MACE-MPA-0 (machine-learned potential) run on As1 Ga1 In1 N1 (space group No. 160) finished: Hill-averaged shear modulus GH = 28.93 GPa, Hill Young's modulus EH = 76.68 GPa, C11 = 129.8 GPa, C12 = 52.88 GPa, C13 = 42.11 GPa, C33 = 125.6 GPa
PET-OMAD-S (machine-learned potential) run on ordered CaGa0.5In0.5 (space group No. 38) finished: Hill-averaged shear modulus GH = 22.64 GPa, Hill Young's modulus EH = 55.63 GPa, ν (Hill average) = 0.229, longitudinal wave velocity of the polycrystalline aggregate = 3.985 km/s, polycrystalline shear wave velocity = 2.363 km/s, Debye temperature from elastic constants = 259.4 K
PET-OMat-S (machine-learned potential) run on Zr3Si3N8 (space group R-3m) finished: Hill-averaged shear modulus GH = 61.34 GPa, Hill Young's modulus EH = 167.7 GPa, C11 = 288.7 GPa, C12 = 180.1 GPa, C13 = 138.6 GPa, C33 = 405.0 GPa
MACE-MPA-0 (machine-learned potential) run on B2 NiGa (space group Pm-3m) finished: Hill-averaged shear modulus GH = 35.33 GPa, Hill Young's modulus EH = 98.47 GPa, C11 = 168.4 GPa, C12 = 147.4 GPa, C44 = 74.63 GPa, ν (Hill average) = 0.394
MACE-MPA-0+D3(BJ) (machine-learned potential) run on ordered InSe0.5S0.5 (space group No. 187) finished: Hill-averaged shear modulus GH = 19.95 GPa, Hill Young's modulus EH = 49.85 GPa, C11 = 76.76 GPa, C12 = 28.60 GPa, C13 = 11.46 GPa, C33 = 52.52 GPa
DFT-PBEsol run on ZnO (space group P42/mnm) finished: Hill-averaged shear modulus GH = 33.61 GPa, Hill Young's modulus EH = 93.03 GPa, C11 = 154.4 GPa, C12 = 105.5 GPa, C13 = 121.7 GPa; vs measured: ZnO (P63mc): Young's modulus = 127 GPa (ceramic, 298 K, extrapolated to zero porosity); ZnO (hexagonal, P63mc): shear modulus = 45 GPa (293 K, polycrystal average from single-crystal data)
DFT-PBEsol run on wurtzite InP (space group No. 186) finished: Hill-averaged shear modulus GH = 31.94 GPa, Hill Young's modulus EH = 82.60 GPa, energy relative to zinc blende = 5.37 meV/atom; vs measured: InP (F-43m): shear modulus = 34.3 GPa (isotropic average of measured elastic constants), Young's modulus = 89 GPa
MACE-MPA-0 (machine-learned potential) run on B2 La1 Sc1 Se6 (space group No. 148) finished: Hill-averaged shear modulus GH = 15.91 GPa, Hill Young's modulus EH = 43.21 GPa, C11 = 83.38 GPa, C12 = 45.66 GPa, C13 = 34.84 GPa, C33 = 65.05 GPa